Calculated properties

monoclinic Cd2Cu2Ba2S5 (100) surface in C2/m, d_slab = 13.2 Å by BEEF-vdW => electron affinity χ 2.94 eV
SrTe in P63/mmc, (10-10) surface, 15.9 Å film by HISS+SOC => electron affinity χ 3.03 eV; vs measured: SrTe (Fm-3m): electron affinity 2.4 eV (temperature dependence of conductivity and thermionic emission)
orthorhombic SnAgScS3 (010) surface in Cmcm, d_slab = 6.8 Å by HISS => electron affinity χ 3.22 eV
monoclinic ordered In0.5Ga0.5S (010) surface in P21/m, d_slab = 7.3 Å by HISS => electron affinity χ 3.21 eV
ordered SnS1.5Te0.5, 2D slab by DFT-HSE06 (remark: doubtful) => electron affinity χ 5.53 eV
hexagonal AuCs3O (10-10) surface in P63/mmc, d_slab = 13.4 Å by vdW-DF3-opt1 => electron affinity χ 1.76 eV
Sc2MoO6 in P42/mnm, (001) surface, 4.6 Å film by DFT-r2SCAN => electron affinity χ 2.43 eV
monoclinic Cs5H4Br (110) surface in C2/m, d_slab = 13.0 Å by DFT-PBEsol => electron affinity χ 0.78 eV
Bi3AsTe3 in P21/m, (010) surface, 4.3 Å film by DFT (LDA) => electron affinity χ 4.57 eV
orthorhombic ordered AlP0.2As0.2Sb0.6 (010) surface in Imm2, d_slab = 4.2 Å by DFT-PBEsol => electron affinity χ 3.89 eV
orthorhombic CaO4Cl2 in Ccce, 2D slab, 1 layer thick by r2SCAN+D3(BJ) => electron affinity χ 1.58 eV
In8Te5SeS2, sheet by DFT-HSE06 (remark: doubtful) => electron affinity χ 4.12 eV
tetragonal VFr2OF5 (100) surface in I4mm, d_slab = 12.7 Å by DFT-r2SCAN => electron affinity χ 4.74 eV
orthorhombic ZnO (001) surface in Pnma, d_slab = 5.2 Å by HSEsol => electron affinity χ 3.20 eV; vs measured: ZnO (P63mc): electron affinity 4.3 eV
orthorhombic Zn2MgSrF8 (100) surface in Cmmm, d_slab = 10.1 Å by DFT-r2SCAN => electron affinity χ 4.26 eV
orthorhombic KCNS (010) surface, d_slab = 6.6 Å by DFT-r2SCAN => electron affinity χ 1.52 eV